First-principles data

Formula	Symmetry	System	expt.	Theory	Remark	Calculated lowest direct band-gap energy E_dir [eV]
NaSi2N3	No. 36	-0.8% strain applied along the [010] axis	-	DFT-PBEsol	-	4.332
1T-tin disulfide	-	biaxially strained by -1.2% in the (0001) plane	unstrained SnS2 (P-3m1): smallest direct gap 2.88 eV (optical measurement)	PBE+D3(BJ)	-	1.875
PbGe2Te3	No. 71	-	-	DFT (LDA)	-	0.475
HfZrSi2O8	No. 119	at 3 gigapascals	-	HSE06@PBE	-	7.487
lead titanium tin oxide Pb2TiSnO6	No. 123	-	-	DFT-HSE06	-	3.051
BST50 (BaSrTi2O6)	No. 123	in the unit cell of BaSrHf2O6	BaSrTi2O6 (alloy, Pm-3m): smallest direct gap 3.96 eV (film, optical transmittance)	DFT (LDA)	-	1.732
Pb2Sn4SSe5	Cm	-	-	HSE06@PBE	doubtful: the step to a band edge, which was taken from another method's bands, may not hold here	0.277
Be2PI	P3m1	on the lattice of Be2AsI	-	LDA (VWN)	-	2.337